Calculated properties

DFT-PBEsol predicts that tetragonal KNaMgTe2 (I-4m2, no. 119) (remark: without LO-TO splitting) has a highest optical phonon frequency at Γ of 247 cm^-1.

SCAN gives orthorhombic BaCdAl2Si (Imm2, no. 44) (remark: doubtful: it includes the strain energy of another functional's geometry) a formation energy of -0.3 eV atom⁻¹.

SevenNet-0 (machine-learned potential) predicts that monoclinic ordered SrTe0.6S0.2Se0.2 (Cm, no. 8) has a lowest optical phonon frequency at Γ (imaginary shown as negative) of 42.96 cm^-1.

SevenNet-0 (machine-learned potential) gives AlNbO4 (P21/c) a K0 of 206 GPa.

DFT (r2SCAN) predicts that gamma-tungsten(VI) oxide (+2% uniaxial strain along [010]) has a volume per atom of 13 Å^3/atom. Measurements on unstrained WO3 (P21/c) find a volume of 13.24 Å³/atom (diffraction).

DFT (r2SCAN) predicts that A15 Nb3Sn (Pm-3n) (-1.6% uniaxial strain along [001]) has a volume per atom of 19 Å^3/atom. Measurements on unstrained Nb3Sn (Pm-3n) find a volume of 18.64 Å³/atom (diffraction).

LDA (VWN)+SOC gives orthorhombic HfNbCN (Pmma, no. 51) a computed band gap Eg of 0.0 eV.

hybrid DFT (HSE06) predicts that Sr3Al2As3P (C2) (+2.4% uniaxial strain along [100]) (remark: without LO-TO splitting) has a highest optical phonon frequency at Γ of 394 cm^-1.

PET-MAD-S 1.6 (machine-learned potential) predicts that tetragonal ordered Ge0.125Si0.875 (I-42m, no. 121) (+1% biaxial strain in the (001) plane) has a volume per atom of 21 Å^3/atom.

DFT-PBEsol gives rhombohedral Sc2AuAl3 (R-3m, no. 166) a K0 of 106 GPa.

hybrid DFT (HSE06) predicts that tetragonal Mg4AgAl (I422, no. 97) (remark: without LO-TO splitting) has a highest optical phonon frequency at Γ of 318 cm^-1.

DFT (r2SCAN) gives tetragonal AuCuGa2Se4 (I-4, no. 82) (on the lattice of AuCuIn2Se4) (remark: without LO-TO splitting) a highest optical phonon frequency at Γ of 203 cm^-1.

DFT (r2SCAN) gives cubic cobalt (Co) (Pm-3n, no. 223) a density of electronic states g(E) within roughly 0.2 eV on either side of the Fermi level of 1.071 states/eV per atom, a spin polarisation near the Fermi level of -76.10 % and a largest on-site spin moment of 1.992 μ_B. As measured, Co (phase not stated) has an ordered moment of 1.71 μB (for Co, net of 3d and 4s parts, neutron diffraction).

optB86b-vdW gives tetragonal BaCu2GaS4 (I-42m, no. 121) a density of electronic states g(E) within roughly 0.2 eV on either side of the Fermi level of 0.484 states/eV per atom.

DFT (r2SCAN) gives rhombohedral Sr3VPO8 (R3m, no. 160) (at 10 GPa) (remark: without LO-TO splitting) a highest optical phonon frequency at Γ of 1065 cm^-1.

r2SCAN+rVV10 gives V3CrSe8 (P-3m1) (remark: doubtful: two programs disagree under rVV10) a magnetization M of 0.5 μB/atom.

CHGNet 0.3.0 (machine-learned potential) predicts that rhombohedral Lu2AsBi (R-3m, no. 166) (+1.2% biaxial strain in the (0001) plane) has a lowest optical phonon frequency at Γ (imaginary shown as negative) of 47.72 cm^-1.

DFT-PBEsol predicts that tetragonal ordered CaS0.75Se0.25 (P4/mmm, no. 123) (at 0.5 GPa) has a computed smallest valence-to-conduction band gap at the same k-point of 2.004 eV.

vdW-DF-C09 gives VPd2Au (P4/mmm) a computed band gap Eg of 0.0 eV.

DFT-PBEsol gives Ta2Nb2AsBi3 (Pmm2) a lowest optical phonon frequency at Γ (imaginary shown as negative) of 39.47 cm^-1.

SevenNet-0 (machine-learned potential) gives rhombohedral ordered Ga0.8Al0.2P0.2Sb0.8 (R3m, no. 160) an elastic stiffness coefficient c44 of 16.30 GPa, a VRH Poisson's ratio of 0.324, an empirically estimated Vickers hardness of 2.669 GPa, a speed of sound (longitudinal, polycrystalline) of 3.741 km/s, a shear sound speed (polycrystalline) of 1.909 km/s and a Debye temperature from elastic wave velocities of 209.2 K.

DFT (r2SCAN) predicts that InGa3N4 (Amm2) has a longest center-to-vertex distance in the In coordination polyhedron of 2.119 Å.

vdW-DF-cx gives rhombohedral CaAg2Ga (R-3m, no. 166) (remark: doubtful: it relaxed to a cell whose proportions differ from the given one's by over 8%) a computed band gap Eg of 0.0 eV.

hybrid DFT (HSE06) gives rhombohedral Ga4AlN4Sb (R3m, no. 160) a formation energy of -0.5 eV atom⁻¹.